crystal  space group  case  theory  remark  result  experiment
PtSnZr2Se4Te4  Cm, monoclinic  -  LDA  doubtful: it includes the strain energy of another functional's geometry  mixing enthalpy with respect to Pm ZrPtSe2Te2 and Pm ZrSnSe2Te2 17.18 meV atom⁻¹  -
Cd4SeS2Te  Cm, monoclinic  -  r2SCAN  -  computed band-gap energy 0.74 eV  -
Al3Cu2PtRu2  Cmm2, orthorhombic  -  PET-MAD-S 1.6 (machine-learned potential)  -  lowest zone-center optical phonon frequency (negative if imaginary) 51.74 cm⁻¹  -
KNaYScSe4  P2/m  -  r²SCAN+D3(BJ)  -  computed minimum direct energy gap 1.878 eV  -
InAg4La  F-43m, cubic  -  HSE06  -  bulk modulus K 77 GPa  -
Cu2Hf  P6/mmm, hexagonal  +1.5% biaxial strain in the (0001) plane  HSE06  -  computed band-gap energy 0.00 eV  -
PbSi4C5  I-4m2  -  PBEsol  doubtful  mean clamped-ion dielectric constant 8.409; Tr(κL)/3 at 300 K 124.8 W m⁻¹ K⁻¹; phonon thermal conductivity perpendicular to the c-axis at 300 K 165.6 W m⁻¹ K⁻¹; average lattice thermal conductivity of the isotopically pure crystal at 300 K 135.0 W m⁻¹ K⁻¹; orientationally averaged refractive index in the long-wavelength limit 2.900  -
Cu2Mo  I4/mmm, tetragonal  -  vdW-DF-C09  -  Debye temperature (elastic) 396.7 K  -
YLiS2  P-3m1, trigonal  -  SOGGA  -  bulk modulus K 49 GPa  -
RbLiSnCl6  P312  at 1 GPa  BLYP  -  computed band-gap energy 3.04 eV  -
ordered CdTe0.5Se0.5  P-4m2, tetragonal  -  OFR2  -  mixing enthalpy with respect to F-43m CdTe and F-43m CdSe 13.14 meV atom⁻¹  -
NaK3N4F2  Cm, monoclinic  -  HSE06  -  enthalpy of formation -1.03 eV/atom  -
Cu2CdI4  I-42m  -  LDA  -  computed band-gap energy 1.25 eV  -
GaAl3Mg4As4O4  P1, triclinic  -  r2SCAN  -  static dielectric constant ε0 11.5  -
NbPtNi4  F-43m  -  PET-OMat-S (machine-learned potential)  -  cell volume per atom 12.5 Å3/atom  -
Ga2InAsSb2  Cm, monoclinic  -  PBEsol  -  Voigt–Reuss–Hill shear modulus 28.87 GPa; aggregate Young's modulus Y (VRH) 73.14 GPa; ν_VRH 0.267; empirically estimated Vickers hardness 4.359 GPa; longitudinal sound velocity vl (polycrystalline) 4.026 km s⁻¹; polycrystalline transverse sound velocity 2.271 km s⁻¹  -
Al5CoRu4  P4/mmm, tetragonal  -  r²SCAN-L  -  DOS within ~0.2 eV of EF 0.714 states/eV per atom  -
Zn4SSe2Te  R3m, rhombohedral  -  PBEsol  without LO-TO splitting  top zone-centre optical mode 314 cm⁻¹  -
PtCuIrNb  Pmmm, orthorhombic  -  HSE06  -  DOS within ~0.2 eV of EF 0.655 states/eV per atom; avg. Fermi velocity vF 4.065 10⁵ m/s  -
BaMgSi  P4/nmm, tetragonal  -  PBEsol  -  average nearest-neighbor distance 2.837 Å; cell length c 8.033 Å  a = 4.61, c = 7.87 Å (diffraction)
BaRh2GaAs  I4mm  +0.5% biaxial strain in the (100) plane  PBEsol  -  cell volume per atom 20.6 Å3/atom  -
VAlO4  Cmcm, orthorhombic  -  r2SCAN  -  cell volume per atom 10.8 Å3/atom  -
CsYTlInI6  R3  -  PET-OMat-S (machine-learned potential)  -  enthalpy of formation -1.25 eV/atom  -
ZnIr3W2  P4/mmm, tetragonal  -  optB86b-vdW  -  DOS within ~0.2 eV of EF 0.481 states/eV per atom  -